At the DFT (PBE) level, a Ga dopant on a Zn site (GaZn) in As2SiZn (R3m) (1 of 7 replaced) shows a substitution energy E_sub of -0.13 eV.
According to hybrid DFT (HSE06), a N dopant on an O site (NO) (next to 1 Ge, 1 Si and 1 Ti) in GeO8SiSnTi (Imm2) (1 of 24 replaced) has a theoretical maximum gap around the Fermi energy of 2.995 eV, a theoretical gap between the highest occupied and lowest unoccupied levels of 2.995 eV, a total spin moment per cell of 1 Bohr magnetons and a maximum local spin moment of 0.643 Bohr magnetons.
According to PET-OMat-S+D3(BJ) (machine-learned potential), rhombohedral Bi2Se3 (R-3m) has an average volume per atom of 28.4 Å³/atom. Experiment gives it a volume of 28.38 Å³/atom (diffraction).
According to revTPSS, HfZr2TiNbN5 (Imm2) (remark: doubtful: it includes the strain energy of another functional's geometry) has a ΔE_mix vs. Imm2 HfTi3NbN5 and Imm2 HfZr3NbN5 of 14.58 meV per atom.